We ran PBE+D3(BJ) on SnPtS4 (P3m1) (+1.6% biaxial strain in the (0001) plane) and found that its E$_{strained}$ − E$_{unstrained}$ is 5.808 meV/atom and its mean in-plane stress (negative in compression) is 2.789 GPa. We ran optB88-vdW on AlCuOS (R3m, rhombohedral) and found that its DOS within ~0.2 eV of E$_F$ is 0.101 states/eV per atom. When W$_3$Al (Fm-3m, cubic) is calculated with PET-MAD-S 1.6 (machine-learned potential), the volume per atom is 15.6 Å3/atom. We ran r2SCAN on GeBiInSe$_4$ (I-4m2, tetragonal) (P = 2 GPa) (remark: doubtful) and found that its DOS within ~0.2 eV of E$_F$ is 0.094 states/eV per atom. When GePb$_5$C$_5$Sn (Cm, monoclinic) is calculated with MACE-MPA-0 (machine-learned potential), the enthalpy of formation is 1.18 eV per atom. When TaVC$_2$ (P4/mmm, tetragonal) is calculated with r2SCAN (remark: without LO-TO splitting), the ω$_{max}$(Γ) is 687 1/cm. We ran PBEsol on Sc2YN3 (Immm) (remark: doubtful: it includes the strain energy of another functional's geometry) and found that its enthalpy of formation is -1.97 eV per atom. We ran r2SCAN on WSnCu$_2$O$_6$ (R-3, rhombohedral) and found that its enthalpy of formation is -1.54 eV per atom. Experiment gives unstrained SrLi2GeS4 (I-42m) a band gap of 3.75 eV (powder, optical absorption edge). We ran PBE0@PBE on SrLi$_2$GeS$_4$ (I-42m, tetragonal) (+0.8% equibiaxial strain in (001)) and found that its calculated direct gap E$_g$,dir is 3.854 eV. When Li$_8$GeO$_6$ (R-3, rhombohedral) is calculated with PBE, the electron band mass is 0.66 m_0. When Pb$_4$AuRh (I422, tetragonal) is calculated with SCAN, the DOS within ~0.2 eV of E$_F$ is 0.495 states/eV per atom. When Sn$_2$Ba$_3$ (P4$_3$2$_1$2, tetragonal) (uniaxially strained by -1% along [001]) is calculated with r2SCAN, the E$_{strained}$ − E$_{unstrained}$ is 0.708 meV/atom and the stress along the uniaxial loading direction (positive for tension) is -0.487 GPa. When Al$_2$GaInO$_6$ (Cm, monoclinic) (-0.75% equibiaxial strain in (010)) is calculated with PBE0@PBE, the calculated band gap is 5.31 eV. When Ge$_2$Si$_3$ (C2/m, monoclinic) (-1% equibiaxial strain in (001)) is calculated with r2SCAN, the largest Si–ligand distance in the first coordination shell is 2.389 Å and the perpendicular strain ε$_⊥$ along the (001) normal is 0.590 %. We ran PET-OMAD-S+D3(BJ) (machine-learned potential) on Al4N3F3 (C2) (+2% biaxial strain in the (001) plane, other dimensions held) and found that its E$_{strained}$ − E$_{unstrained}$ is 9.308 meV/atom and its mean in-plane stress (negative in compression) is 7.331 GPa. We ran optB88-vdW on MnZnTe$_2$ (Pmmm, orthorhombic) ((010)-plane biaxial strain: +2.25%, cell clamped out of plane) and found that its net magnetization is 0.00 Bohr magnetons per atom. We ran SevenNet-l3i5 (machine-learned potential) on CoCdO$_2$ (P-4m2, tetragonal) (remark: not the ground state; without LO-TO splitting) and found that its ω$_{max}$(Γ) is 435 1/cm. When Mg4GeSiO8 (P3m1) is calculated with PBEsol, the enthalpy of formation is -2.63 eV per atom. We ran PBE on Nb$_3$AsP$_2$ (Imm2, orthorhombic) (uniaxially strained by +1% along [100]) and found that its E$_{strained}$ − E$_{unstrained}$ is 1.117 meV/atom and its stress along the uniaxial loading direction (positive for tension) is 2.245 GPa. When AlB2As3 (P3m1) (+1.6% biaxial strain in the (0001) plane, other dimensions held) is calculated with rVV10, the DOS within ~0.4 eV of E$_F$ is 0.236 states/eV per atom and the mean in-plane stress (negative in compression) is 4.031 GPa. In the lab, unstrained Cu2O (cuprite, Pn-3m) shows an electron mass of 1 m_e (single crystal, 1.2 K, magneto-absorption up to 32 T with exciton level fit). When cuprite Cu$_2$O (uniaxially strained by -1% along [110]) is calculated with PBEsol, the electron band mass is 0.94 m_0. We ran PET-OMAD-S+D3(BJ) (machine-learned potential) on Sn$_4$Mg$_7$Ca (P-43m, cubic) and found that its Voigt–Reuss–Hill shear modulus is 22.99 GPa, its E$_{Hill}$ is 58.91 GPa, its elastic modulus C$_{11}$ is 72.68 GPa, its elastic modulus C$_{12}$ is 30.89 GPa and its elastic modulus C$_{44}$ is 24.51 GPa. We ran r2SCAN on Bi$_2$SbS$_3$ (P-3m1, trigonal) (P = 1 GPa) (remark: doubtful) and found that its electronic density of states at the Fermi level N(E$_F$) is 0.483 states/eV per atom. When SnTlIn$_2$Ti$_{12}$ (P-6m2, hexagonal) (uniaxially strained by +1.5% along [0001]) is calculated with r2SCAN+SOC (remark: doubtful: it includes the strain energy of another functional's geometry), the E$_{strained}$ − E$_{unstrained}$ is -0.004 meV/atom.